Calculated properties

## Sb₂Se₂Te (R3m), As substitutional on Sb (next to 3 Se and 3 Te), 1 of 14 replaced
DD-r2SCANH results
calculated widest gap near the Fermi level: 0.513 eV
calculated gap between filled and empty levels: 0.513 eV

## GaBP2 (P3m1)
evGW0@r2SCAN results
calculated widest gap near the Fermi level: 0.974 eV
calculated gap between filled and empty levels: 0.974 eV

## gallium bismuth telluride (GaBiTe₂) (R-3m)
HSE12+SOC results
calculated widest gap near the Fermi level: 0.458 eV
calculated gap between filled and empty levels: 0.458 eV

## disilver trioxide (Fdd2), Hf substitutional on Ag, 1 of 12 replaced
PBEsol results
calculated widest gap near the Fermi level: 0.398 eV
calculated gap between filled and empty levels: 0.000 eV

## magnesium hafnium tin oxide (Mg₄HfSnO₈) (F-43m), Bi substitutional on Sn, 1 of 4 replaced
HSE06 results
calculated widest gap near the Fermi level: 1.516 eV
calculated gap between filled and empty levels: 1.321 eV
net spin moment of the cell: 1 μB
largest spin moment on one atom: 0.181 μB

## cubic strontium titanium oxide (Pm-3m), Lu substitutional on Sr, 1 of 8 replaced
HSE06 results
calculated widest gap near the Fermi level: 3.448 eV
calculated gap between filled and empty levels: 0.000 eV
observed: undoped SrTiO3 (Pm-3m): band gap 3.2 eV (bulk)

## yttrium oxytungstate (P4₂/mnm)
MS2 results
calculated widest gap near the Fermi level: 2.773 eV
calculated gap between filled and empty levels: 2.773 eV

## barium indate (Pmm2), neutral In monovacancy (6-fold site), 36-atom simulation cell
HSE06 results
calculated widest gap near the Fermi level: 0.942 eV
calculated gap between filled and empty levels: 0.721 eV
net spin moment of the cell: 3 μB
largest spin moment on one atom: 0.730 μB
observed: Ba2In2O5 (Ima2): optical gap 2.94 eV (at an unstated temperature, by diffuse reflectance spectroscopy, on a polycrystal)

## BeO (P42/mnm), Sb substituting for Be, 1 in 32
DD-RSH-CAM results
remark: doubtful
calculated widest gap near the Fermi level: 3.753 eV
observed: undoped BeO (P63mc): band gap 10.4 eV

## cesium vanadium oxide (Cs₂V₅O₁₃) (I4mm), Cl substitutional on O (site 4 of 4), 1 of 26 replaced
HSEsol results
calculated widest gap near the Fermi level: 2.345 eV
calculated gap between filled and empty levels: 2.345 eV
net spin moment of the cell: 3 μB
largest spin moment on one atom: 0.757 μB

## NaTePO₅ (P-1), S substitutional on O (site 5 of 5), 1 of 20 replaced
HSE06 results
calculated widest gap near the Fermi level: 4.532 eV
calculated gap between filled and empty levels: 4.532 eV
observed: undoped NaTePO5 (P-1): band gap 3.83 eV (powder, 298 K, UV-vis-NIR diffuse reflectance)

## cubic Hf3N4 (I-43d), Pt substituting for Hf, 1 in 12
HSE06 results
calculated widest gap near the Fermi level: 1.452 eV
calculated gap between filled and empty levels: 1.452 eV
observed: undoped Hf3N4 (I-43d): band gap 2.05 eV (soft X-ray absorption and emission spectroscopy)

## La₃SbO₃ (P-1), Ge substitutional on Sb, 1 of 4 replaced
r2SCAN+D3(BJ) results
remark: doubtful
calculated widest gap near the Fermi level: 0.487 eV

## W4Se3Te5 (P3m1)
rVV10 results
calculated widest gap near the Fermi level: 0.613 eV
calculated gap between filled and empty levels: 0.613 eV

## Ge₂OF₄ (Cc)
r2SCAN+rVV10 results
calculated widest gap near the Fermi level: 4.302 eV
calculated gap between filled and empty levels: 4.302 eV

## SrPbTeO6 (P312), neutral O interstitial, 27-atom cell
evGW0@r2SCAN results
calculated widest gap near the Fermi level: 3.267 eV
calculated gap between filled and empty levels: 3.267 eV

## In5GaN6 (P2)
mBJ results
calculated widest gap near the Fermi level: 0.847 eV
calculated gap between filled and empty levels: 0.847 eV

## SrRhO₆At (P312)
HSE06 results
calculated widest gap near the Fermi level: 1.805 eV
calculated gap between filled and empty levels: 1.504 eV

## Cd₇S₃SeTe₃ (R3m), neutral Cd monovacancy (site 7 of 7), 42-atom simulation cell
HSE12 results
remark: doubtful: the moment doesn't fit the electron count, so bands are partly filled on this k-mesh
calculated widest gap near the Fermi level: 1.263 eV
calculated gap between filled and empty levels: 0.000 eV
net spin moment of the cell: 1 μB
largest spin moment on one atom: 0.282 μB

## gallium(II) sulfide (R-3m), Al substitutional on Ga, Al doping level: 25%
rVV10 results
calculated widest gap near the Fermi level: 1.276 eV
calculated gap between filled and empty levels: 1.276 eV
observed: GaS (3-layer polytype, R-3m): band gap 2.55 eV (film, room-temperature photoluminescence)

## monoclinic arsenic(III) selenide (P2₁/c), I substitutional on Se (site 2 of 3), 1 of 24 replaced
DD-RSH-CAM results
remark: doubtful
calculated widest gap near the Fermi level: 1.010 eV
observed: undoped As2Se3 (P21/c): band gap 1.85 eV

## barium manganese tungsten oxide (BaMnWO₆) (P312), neutral He interstitial, 27-atom simulation cell
HSE06 results
calculated widest gap near the Fermi level: 3.685 eV
calculated gap between filled and empty levels: 3.685 eV
net spin moment of the cell: 9 μB
largest spin moment on one atom: 2.760 μB

## magnesium zinc oxide (MgZnO₂) (P-42₁m), neutral O monovacancy (next to 3 Mg and 1 Zn), 32-atom simulation cell
HSE06 results
calculated widest gap near the Fermi level: 2.027 eV
calculated gap between filled and empty levels: 2.027 eV
observed: Mg0.5Zn0.5O (alloy): band gap 4.5 eV (film, metastable solid solution)

## Tl2PbHfS4 (C2/c), neutral Tl vacancy, 32-atom cell
r2SCAN+rVV10 results
calculated widest gap near the Fermi level: 1.288 eV
calculated gap between filled and empty levels: 0.000 eV

## cadmium diphosphide (Pna2₁), Co substitutional on P (site 2 of 2), 1 of 16 replaced
HSE06 results
calculated widest gap near the Fermi level: 1.325 eV
calculated gap between filled and empty levels: 1.325 eV
observed: undoped CdP2 (P43212): band gap 2.02 eV (single crystal, 293 K)

## Na₂CdSTe (P3m1), Hg substitutional on Cd, 1 of 9 replaced
M08-SO results
calculated widest gap near the Fermi level: 3.604 eV
calculated gap between filled and empty levels: 3.604 eV

## gahnite (zinc aluminate)
r2SCAN+rVV10 results
calculated widest gap near the Fermi level: 4.765 eV
calculated gap between filled and empty levels: 4.765 eV

## ilmenite-type zinc metatitanate, Se substitutional on Zn, 1 of 8 replaced
DD-r2SCANH results
remark: doubtful
calculated widest gap near the Fermi level: 2.833 eV
observed: undoped ZnTiO3 (R-3): band gap 3.1 eV

## LiH₃Se₂O₆ (Pc)
r2SCAN0 results
calculated widest gap near the Fermi level: 7.022 eV
calculated gap between filled and empty levels: 7.022 eV
observed: optical gap 4.9 eV (single crystal, 293 K, optical absorption edge)

## CrZnSF₅ (P1), Hg substitutional on Zn (4-fold site), 1 of 4 replaced
DD-r2SCANH results
calculated widest gap near the Fermi level: 3.829 eV
calculated gap between filled and empty levels: 3.829 eV
net spin moment of the cell: 12 μB
largest spin moment on one atom: 2.599 μB

## wolframite indium tantalate (P2/c), Si substitutional on O (next to 1 In and 2 Ta), 1 of 16 replaced
GW (G0W0@r2SCAN) results
remark: doubtful
calculated widest gap near the Fermi level: 2.383 eV

## SrPtPoO₆ (P312), neutral Po self-interstitial, 27-atom simulation cell
BEEF-vdW results
calculated widest gap near the Fermi level: 0.285 eV
calculated gap between filled and empty levels: 0.285 eV